DFT results

Calculations on ferroelectric lithium metatantalate with DD-RSH-CAM yield a calculated widest DOS gap near the Fermi level EF of 6.649 eV and a calculated occupied-unoccupied gap of 6.649 eV. When it is measured, the band gap is 4.7 eV.
Calculations on the neutral cadmium vacancy (site 5 of 6) in Cd6HgTe7 (#160) (periodic cell with 42 atoms) with r2SCAN+D4 yield a calculated widest DOS gap near the Fermi level EF of 0.528 eV and a calculated occupied-unoccupied gap of 0.000 eV.
Calculations on a silver atom occupying a hafnium lattice site in tetragonal strontium hafnium oxide (on 1 of 6 sublattice sites) with GGA-PBEsol yield a calculated widest DOS gap near the Fermi level EF of 3.050 eV and a calculated occupied-unoccupied gap of 0.000 eV. As measured, undoped SrHfO3 (cubic perovskite, Pm-3m) has a band gap of 6.1 eV.
With HSE, we obtain for a chlorine atom occupying a selenium lattice site in kesterite Ag2ZnGeSe4 (on 1 of 16 sublattice sites) a calculated widest DOS gap near the Fermi level EF of 0.644 eV, a calculated occupied-unoccupied gap of 0.644 eV, a net spin magnetisation per cell of 1 μ_B and a maximum local spin moment of 0.233 μ_B.
Calculations on CdHgZnSe3 (P3m1) with HSE yield a calculated widest DOS gap near the Fermi level EF of 0.820 eV and a calculated occupied-unoccupied gap of 0.820 eV.
With r²SCAN, we obtain for In substituting for Al (site 2 of 5) in Al5B2P2As5 (R3m) (1 in 15) a calculated widest DOS gap near the Fermi level EF of 0.391 eV and a calculated occupied-unoccupied gap of 0.391 eV.
With DFT-LDA, we obtain for AgGeAsO5 (C2/c) a calculated widest DOS gap near the Fermi level EF of 0.531 eV and a calculated occupied-unoccupied gap of 0.531 eV.
Calculations on ScAgSe2 (#164) with DFT-LDA yield a calculated widest DOS gap near the Fermi level EF of 0.523 eV and a calculated occupied-unoccupied gap of 0.523 eV.
Calculations on FrPbF3 (#161) with TASK yield a calculated widest DOS gap near the Fermi level EF of 5.121 eV and a calculated occupied-unoccupied gap of 5.121 eV.
Calculations on a bromine atom occupying a chlorine lattice site in CdC4N2H4Cl2 (#12) (on 1 of 4 sublattice sites) with GGA-PBEsol yield a calculated widest DOS gap near the Fermi level EF of 2.295 eV and a calculated occupied-unoccupied gap of 2.295 eV.
Calculations on a nitrogen atom occupying an oxygen lattice site (next to 1 Cr) in In2CrTeO8 (#65) (on 1 of 16 sublattice sites) with HSE yield a calculated widest DOS gap near the Fermi level EF of 2.228 eV, a calculated occupied-unoccupied gap of 2.228 eV, a net spin magnetisation per cell of 3 μ_B and a maximum local spin moment of 1.865 μ_B.
With DD-RSH-CAM, we obtain for the neutral sulfur vacancy (site 1 of 2) in KAuHgS2 (#2) (periodic cell with 30 atoms) a calculated widest DOS gap near the Fermi level EF of 2.901 eV and a calculated occupied-unoccupied gap of 2.901 eV.
With optB88-vdW, we obtain for Sc substituting for Te in TeO2 (C2/c) (1 in 8) a calculated widest DOS gap near the Fermi level EF of 2.651 eV and a calculated occupied-unoccupied gap of 0.000 eV. In experiments on undoped TeO2 (α, P41212), the optical gap is 3.75 eV.
With GW (G₀W₀@PBEsol), we obtain for a molybdenum atom occupying a tungsten lattice site in tungsten dinitride (#227) (on 1 of 8 sublattice sites) a calculated widest DOS gap near the Fermi level EF of 1.229 eV and a calculated occupied-unoccupied gap of 1.229 eV.
With r²SCAN, we obtain for beta-cristobalite silicon(IV) oxide (#122) a calculated widest DOS gap near the Fermi level EF of 6.558 eV and a calculated occupied-unoccupied gap of 6.558 eV. In the lab, SiO2 (amorphous, fused silica) shows a band gap of 9.0 eV (298 K).
With r2SCAN0, we obtain for Cr substituting for Al (6-fold site) in Al2SiO5 (Pnnm) (1 in 8) a calculated widest DOS gap near the Fermi level EF of 6.436 eV, a calculated occupied-unoccupied gap of 6.436 eV, a net spin magnetisation per cell of 3 μ_B and a maximum local spin moment of 2.876 μ_B. When undoped Al2SiO5 (andalusite, Pnnm) is measured, the band gap is 9.2 eV (300 K, normal-incidence specular reflectance).
With HSE, we obtain for Cd6SSe2Te3 (#8) a calculated widest DOS gap near the Fermi level EF of 1.189 eV and a calculated occupied-unoccupied gap of 1.189 eV.
Calculations on an arsenic atom occupying a nitrogen lattice site (site 1 of 2) in iridium dinitride (#14) (on 1 of 32 sublattice sites) with r2SCAN-L yield a calculated widest DOS gap near the Fermi level EF of 0.240 eV and a calculated occupied-unoccupied gap of 0.240 eV.
With B3LYP, we obtain for Ga4Al4As7Sb (#8) a calculated widest DOS gap near the Fermi level EF of 1.397 eV and a calculated occupied-unoccupied gap of 1.397 eV.
With rVV10, we obtain for a titanium atom occupying a niobium lattice site in Ba2BiNbO6 (#87) (on 1 of 4 sublattice sites) a calculated widest DOS gap near the Fermi level EF of 1.969 eV and a calculated occupied-unoccupied gap of 0.000 eV. When Ba2BiNbO6 (double perovskite, R-3) is measured, the band gap is 2.8 eV (film, 300 K, UV-vis-NIR absorption).
Calculations on Pb substituting for Ga in Na3GaF6 (R-3) (1 in 4) with HSE yield a calculated widest DOS gap near the Fermi level EF of 3.410 eV, a calculated occupied-unoccupied gap of 1.504 eV, a net spin magnetisation per cell of 1 μ_B and a maximum local spin moment of 0.383 μ_B.
Calculations on Zn2SeTe (Pmm2) with HSE yield a calculated widest DOS gap near the Fermi level EF of 1.740 eV and a calculated occupied-unoccupied gap of 1.740 eV. As measured, ZnSe0.5Te0.5 (alloy, F-43m) has a band gap of 2.3 eV.
With HSE, we obtain for a neutral Ag vacancy in wurtz-stannite AgCd2GaSe4 (Pmn21) (32-atom cell) a calculated widest DOS gap near the Fermi level EF of 1.655 eV and a calculated occupied-unoccupied gap of 0.000 eV. As measured, undoped AgCd2GaSe4 (Pmn21) has a band gap of 1.7 eV (293 K, optical absorption edge).
With HSE, we obtain for a germanium atom occupying an arsenic lattice site in BaTa2As2O11 (#166) (25% Ge-doped) a calculated widest DOS gap near the Fermi level EF of 3.668 eV, a calculated occupied-unoccupied gap of 0.000 eV and a net spin magnetisation per cell of 1 μ_B.